{"compound": "Ru2IrNiSi8", "space_group": "R3m", "method": "SevenNet-l3i5 (machine-learned potential)", "volume [Å³ per atom]": 14.7}
{"compound": "CsCl-type IrAl", "method": "SevenNet-0 (machine-learned potential)", "volume [Å³ per atom]": 13.8}
{"compound": "trigonal strontium cerate", "space_group": "P3m1", "system": "+1.6% isotropic strain within the (0001) plane", "method": "PBE", "volume [Å³ per atom]": 15.9}
{"compound": "tetragonal ZrSnC₂", "space_group": "P4̄m2", "method": "PBEsol", "volume [Å³ per atom]": 16.2}
{"compound": "cubic Cs₂HgTiF₆", "space_group": "Fm3̄m", "system": "under an applied pressure of 3 GPa", "method": "PBEsol", "volume [Å³ per atom]": 19.6}
{"compound": "A-lanthanum(III) oxide", "method": "PBE+D3(BJ)", "volume [Å³ per atom]": 16.4, "experiment": "La2O3 (Ia-3): volume 18.62 Å³/atom (diffraction)"}
{"compound": "cubic Mg₃NiO₄", "space_group": "Pm3̄m", "method": "PBEsol", "remark": "not the ground state", "volume [Å³ per atom]": 9.1}
{"compound": "rhombohedral CrFeO₃", "space_group": "R3c", "system": "-1% isotropic strain within the (0001) plane", "method": "rigid-ion Morse (force field)", "volume [Å³ per atom]": 9.6}
{"compound": "monoclinic InBAl₂N₄", "space_group": "Pm", "method": "PBE", "volume [Å³ per atom]": 10.6}
{"compound": "tetragonal Sn₂GeSi", "space_group": "P4̄m2", "method": "PBE", "volume [Å³ per atom]": 28.9}
{"compound": "MoSeS", "space_group": "C2/m", "system": "+2% biaxial strain in the (100) plane", "method": "PET-OMat-S+D3(BJ) (machine-learned potential)", "volume [Å³ per atom]": 19.2}
{"compound": "cubic MoGe", "space_group": "P2₁3", "method": "MACE-MPA-0 (machine-learned potential)", "volume [Å³ per atom]": 15.7}
{"compound": "BiIn3PAs3", "space_group": "Amm2", "method": "PET-MAD-S 1.6 (machine-learned potential)", "volume [Å³ per atom]": 29.8}
{"compound": "Hf3Zr3Ti2O16", "space_group": "C2", "system": "-1% biaxial strain in the (010) plane", "method": "PBE", "volume [Å³ per atom]": 11.1}
{"compound": "trigonal Mo₂Se₃Te", "space_group": "P3̄m1", "method": "PBE+D3(BJ)", "volume [Å³ per atom]": 20.7}
{"compound": "α-quartz silicon dioxide", "space_group": "P3₁21", "method": "PBE", "volume [Å³ per atom]": 13.4, "experiment": "volume 12.56 Å³/atom (diffraction)"}